formula  symmetry  case  method  remark  result  experiment
delta-AuSn  P6_3/mmc, hexagonal  -  DFT-r2SCAN  -  lowest zone-centre optic mode frequency (negative when imaginary) 49.05 1/cm  -
hexagonal ordered Ga0.25Sc0.75N  P-6m2, hexagonal  -  DFT-PBE  -  lowest zone-centre optic mode frequency (negative when imaginary) 122.4 1/cm  -
L12 PdAu3  Pm-3m, cubic  +1.5% [001] uniaxial strain  EAM (force field)  -  lowest zone-centre optic mode frequency (negative when imaginary) 81.52 1/cm  -
orthorhombic In6P5As  C222, orthorhombic  (001)-plane biaxial strain: -1.6%  DFT-r2SCAN  -  lowest zone-centre optic mode frequency (negative when imaginary) 59.19 1/cm  -
cubic SrF2  Fm-3m, cubic  (110)-plane biaxial strain: -0.5%  DFT-r2SCAN  -  lowest zone-centre optic mode frequency (negative when imaginary) 221.7 1/cm; mean electronic dielectric constant ε_∞ 2.163  unstrained SrF2 (fluorite, Fm-3m): electronic permittivity 2.07
chalcopyrite CuGaSe2  I-42d, tetragonal  -  DFT-PBEsol  -  lowest zone-centre optic mode frequency (negative when imaginary) 63.83 1/cm  -
hexagonal ordered Ba0.5Sr0.5ZrTe3  P-6m2, hexagonal  -  PET-OMat-S (machine-learned potential)  -  lowest zone-centre optic mode frequency (negative when imaginary) -71.52 1/cm  -
In2Al4PAs5  P3m1  -  PET-OMat-S (machine-learned potential)  -  lowest zone-centre optic mode frequency (negative when imaginary) 25.54 1/cm  -
trigonal CdGeNAs  P3m1, trigonal  -  DFT-PBE  -  lowest zone-centre optic mode frequency (negative when imaginary) 71.44 1/cm  -
tetragonal ZrO2  P4_2/nmc, tetragonal  (001)-plane biaxial strain: -1.2%  CHGNet 0.3.0 (machine-learned potential)  -  lowest zone-centre optic mode frequency (negative when imaginary) 63.34 1/cm  -
orthorhombic VGeSi  F222, orthorhombic  -  PET-OMat-S (machine-learned potential)  -  lowest zone-centre optic mode frequency (negative when imaginary) 129.6 1/cm  -
tetragonal ordered CuCrP0.5As0.5  P4mm, tetragonal  -  PET-OMat-S (machine-learned potential)  -  lowest zone-centre optic mode frequency (negative when imaginary) 90.87 1/cm  -
trigonal YAl3B2N6  P3m1, trigonal  -  PET-MAD-S 1.6 (machine-learned potential)  doubtful: it relaxed to a cell whose proportions differ from the given one's by over 8%  lowest zone-centre optic mode frequency (negative when imaginary) 20.33 1/cm  -
ilmenite-type ZnTiO3  R-3  -  rigid-ion Morse (force field)  -  lowest zone-centre optic mode frequency (negative when imaginary) 141.3 1/cm  -
tetragonal ordered Cd0.5Zn0.5Te  P-4m2, tetragonal  -  DFT-PBEsol  -  lowest zone-centre optic mode frequency (negative when imaginary) 42.00 1/cm  -
orthorhombic ordered Ga0.5Al0.5N  Pmc2_1, orthorhombic  -1% [010] uniaxial strain  DFT-PBEsol  -  lowest zone-centre optic mode frequency (negative when imaginary) 141.3 1/cm; mean electronic dielectric constant ε_∞ 5.153; directionally averaged long-wavelength refractive index 2.270  Ga0.5Al0.5N (alloy, P63mc): electronic permittivity 4.4 (film, in the basal plane, infrared ellipsometry)
orthorhombic HMnO2  Cmcm, orthorhombic  -  PET-OMat-S (machine-learned potential)  -  lowest zone-centre optic mode frequency (negative when imaginary) -1292 1/cm  -
hexagonal Zr3Si3N8  P-6, hexagonal  -  PET-MAD-S 1.6+D3(BJ) (machine-learned potential)  -  lowest zone-centre optic mode frequency (negative when imaginary) -225.0 1/cm  -
sinoite (Si2N2O)  -  (001)-plane biaxial strain: +3%  MACE-MPA-0 (machine-learned potential)  -  lowest zone-centre optic mode frequency (negative when imaginary) 183.1 1/cm  -
rhombohedral YAlO3  R-3c, rhombohedral  sheared by +2.25% between the [0001] and [1-100] axes  DFT-PBEsol  -  lowest zone-centre optic mode frequency (negative when imaginary) -35.81 1/cm; mean electronic dielectric constant ε_∞ 4.279; directionally averaged long-wavelength refractive index 2.068  unstrained YAlO3 (Pnma): refractive index 1.97 (mean index); unstrained YAlO3 (orthorhombic distorted perovskite (Pbnm), Pnma): electronic permittivity 3.7 (single crystal, along c, 300 K, spectroscopic ellipsometry)
tetragonal NbWO5  I4mm, tetragonal  -  PET-OMAD-S (machine-learned potential)  -  lowest zone-centre optic mode frequency (negative when imaginary) -174.3 1/cm  -
trigonal Co2NiSi6  P-3m1, trigonal  (0001)-plane biaxial strain: -2.4%  GFN1-xTB (tight binding)  -  lowest zone-centre optic mode frequency (negative when imaginary) 63.11 1/cm  -
tetragonal TiSi  P4/nmm, tetragonal  -  DFT (LDA)  -  lowest zone-centre optic mode frequency (negative when imaginary) -87.24 1/cm  -
Pb3CGe2  P3m1  -  PET-OMat-S (machine-learned potential)  -  lowest zone-centre optic mode frequency (negative when imaginary) 23.66 1/cm  -
sphalerite ZnTe  -  (001)-plane biaxial strain: +1.2%  Stillinger-Weber (force field)  -  lowest zone-centre optic mode frequency (negative when imaginary) 275.8 1/cm  -
NaTl-type LiGa  -  using the LiAl cell parameters  DFT-r2SCAN  -  lowest zone-centre optic mode frequency (negative when imaginary) 160.1 1/cm  -
tetragonal ordered Mg0.75Zn0.25O  P4/mmm, tetragonal  P = 5 GPa  DFT-PBEsol  -  lowest zone-centre optic mode frequency (negative when imaginary) 147.6 1/cm  -
monoclinic PtNi3SiGe3  Pm, monoclinic  -  SevenNet-l3i5 (machine-learned potential)  -  lowest zone-centre optic mode frequency (negative when imaginary) 85.75 1/cm  -
tetragonal Sr2ZrPbO6  P4/mmm, tetragonal  -  WC  -  lowest zone-centre optic mode frequency (negative when imaginary) -180.7 1/cm  -
2H-MoTe2  -  -  r2SCAN+rVV10  -  lowest zone-centre optic mode frequency (negative when imaginary) 23.77 1/cm  -
cubic CdTe  -  (001) in-plane biaxial strain of +1.5%, no out-of-plane cell relaxation  PBEsol+D3  -  lowest zone-centre optic mode frequency (negative when imaginary) 141.1 1/cm  -
monoclinic TiVW2  P2/m, monoclinic  -  PET-OMat-S (machine-learned potential)  -  lowest zone-centre optic mode frequency (negative when imaginary) 121.3 1/cm  -